Calculated properties

| Crystal | Symmetry | Case | expt. | Functional | Remark | Result |
|---|---|---|---|---|---|---|
| V2Ti3N4 | C2/m | under an applied pressure of 4 GPa | - | BLYP | - | DOS within ~0.2 eV of EF 0.332 states/eV per atom |
| AgCu5P | P4/mmm | +2.25% shear deformation between [110] and [001] | - | LDA | - | DOS within ~0.2 eV of EF 0.323 states/eV per atom; strain energy per atom 1.174 meV atom⁻¹; τ_shear 1.161 GPa |
| B2 AuTi | Pm-3m | under an applied pressure of 2.5 GPa | AuTi (orthorhombic Pmma) at ambient pressure: ordered moment 0.15 μB (for Ti, neutron diffraction) | MS0 | - | DOS within ~0.2 eV of EF 0.675 states/eV per atom; Fermi-surface average of vF 4.011 10⁵ m/s; spin polarization around the Fermi energy 12.32 %; largest atomic spin magnetic moment 0.800 Bohr magnetons |
| W8Pt | I4/mmm | at 4 GPa | - | LAK | - | DOS within ~0.2 eV of EF 0.680 states/eV per atom |
| Pt2BaP | I41/amd | +4.5% equibiaxial strain in (110), other strain components zero | - | MGGAC | - | DOS within ~0.2 eV of EF 0.262 states/eV per atom |
| Sn2InNi4Sb | Pmm2 | - | - | HSE | - | DOS within ~0.2 eV of EF 0.396 states/eV per atom |
| ordered NbS1.5Te0.5 | - | freestanding sheet, +1.6% uniaxial strain along the shortest lattice vector, other dimensions fixed | - | GGA-PBEsol | - | DOS within ~0.2 eV of EF 0.832 states/eV per atom; strain energy per atom 1.568 meV atom⁻¹; 2D uniaxial stress σ (positive in tension) 0.821 N/m |
| Ni4CoMn3 | P4/mmm | +3% biaxial strain parallel to (001) | - | r²SCAN | - | DOS within ~0.2 eV of EF 0.492 states/eV per atom; spin polarization around the Fermi energy -44.44 %; largest atomic spin magnetic moment 3.625 Bohr magnetons |
| CaCrF6 | R-3 | - | - | GGA-PBEsol | - | DOS within ~0.2 eV of EF 0.942 states/eV per atom; spin polarization around the Fermi energy 100 %; G_Hill 13.19 GPa; modulus of elasticity (Hill average) 23.71 GPa; single-crystal elastic constant C11 23.08 GPa; single-crystal elastic constant C12 -13.32 GPa |
| Hf4N3 | R-3m | +1.5% biaxial strain parallel to (0001) | - | TM | - | DOS within ~0.2 eV of EF 0.345 states/eV per atom |
| OsCrW | Imma | keeping the WCrFe lattice | - | r²SCAN | - | DOS within ~0.2 eV of EF 0.729 states/eV per atom |
| ZrTi2MoZn2 | Cmmm | -1.5% uniaxial strain along [001] | - | r²SCAN+SOC | - | DOS within ~0.2 eV of EF 0.848 states/eV per atom; strain energy per atom 1.151 meV atom⁻¹; applied uniaxial stress (σ > 0 for tension) -1.531 GPa |
| Fe7Ru | Fm-3m | - | - | HSE | - | DOS within ~0.2 eV of EF 0.544 states/eV per atom; spin polarization around the Fermi energy -70.95 %; largest atomic spin magnetic moment 3.285 Bohr magnetons |
| 1T-PdSe2 | - | under uniaxial strain of +2% in the [1-100] direction, other dimensions fixed | - | HSE | - | DOS within ~0.2 eV of EF 0.303 states/eV per atom; Fermi-surface average of vF 4.740 10⁵ m/s; strain energy per atom 3.724 meV atom⁻¹; applied uniaxial stress (σ > 0 for tension) 2.886 GPa |
| Ti2Ni2Zn3 | C2/m | on the lattice of Hf2Ni2Zn3 | - | vdW-DF-cx | - | DOS within ~0.2 eV of EF 0.711 states/eV per atom |
| PtNiCo2W2Ti2 | Cmmm | +1% equibiaxial strain in (001), other strain components zero | - | vdW-DF-cx | - | DOS within ~0.2 eV of EF 0.978 states/eV per atom |
| AgTeS2 | Pmn21 | +1% biaxial strain in the (010) plane | - | r²SCAN | doubtful: the average over energy may be far from the value at the Fermi level itself, and can even change the other way | DOS within ~0.2 eV of EF 0.174 states/eV per atom |
| Cd5Sn3 | P4/mmm | - | - | r²SCAN-L | - | DOS within ~0.2 eV of EF 0.397 states/eV per atom |
| Cu3Zn4 | I4/mmm | -3% axial strain in the [110] direction | - | HSE | - | DOS within ~0.2 eV of EF 0.195 states/eV per atom |
| Pt2SnS2Se4 | P3m1 | +2.4% axial strain in the [1-100] direction | - | rev-vdW-DF2 | - | DOS within ~0.2 eV of EF 0.152 states/eV per atom; strain energy per atom 4.067 meV atom⁻¹; applied uniaxial stress (σ > 0 for tension) 2.564 GPa |
| ScSi2 | Cmcm | +1.5% shear deformation between [010] and [100] | - | HSE | - | DOS within ~0.2 eV of EF 0.297 states/eV per atom; strain energy per atom 1.092 meV atom⁻¹; τ_shear 1.369 GPa |
| Cd3SnSe3Te | Amm2 | - | - | HSE | - | DOS within ~0.2 eV of EF 0.112 states/eV per atom |
| La2V2Si3 | C2/m | - | - | rMS-RPBEl | - | DOS within ~0.2 eV of EF 0.827 states/eV per atom |
| Zr3S5Te | P3m1 | - | - | rev-vdW-DF2 | - | DOS within ~0.2 eV of EF 0.219 states/eV per atom |
| ordered In1.5Ga0.5S2Te | Cm | under an applied pressure of 6 GPa | - | GGA-PBEsol | doubtful: the average over energy may be far from the value at the Fermi level itself, and can even change the other way | DOS within ~0.2 eV of EF 0.087 states/eV per atom |
| VBiCl6 | R-3 | - | - | AM05 | - | DOS within ~0.2 eV of EF 0.742 states/eV per atom; spin polarization around the Fermi energy 100 %; largest atomic spin magnetic moment 1.695 Bohr magnetons |
| Cu2Ca3O5 | Immm | -1% biaxial strain parallel to (010) | - | r²SCAN | - | DOS within ~0.2 eV of EF 0.215 states/eV per atom; strain energy per atom 2.115 meV atom⁻¹; half-trace of the in-plane stress tensor (compression negative) -2.474 GPa |
| Ni7Co | Fm-3m | - | - | GGA-PBEsol | - | DOS within ~0.2 eV of EF 1.562 states/eV per atom; spin polarization around the Fermi energy -80.60 %; largest atomic spin magnetic moment 1.682 Bohr magnetons |
| Ni2YP2 | P4/nmm | keeping the YIr2P2 lattice | - | LDA | - | DOS within ~0.2 eV of EF 0.401 states/eV per atom |
| Cu2CoMgB | P4/mmm | - | - | BEEF-vdW | - | DOS within ~0.2 eV of EF 0.635 states/eV per atom |
| Co2WNb3Si4 | C2 | - | - | optB86b-vdW | - | DOS within ~0.2 eV of EF 0.550 states/eV per atom |
| Ni4Pt4Mo | I4/mmm | - | - | WC | - | DOS within ~0.2 eV of EF 1.263 states/eV per atom |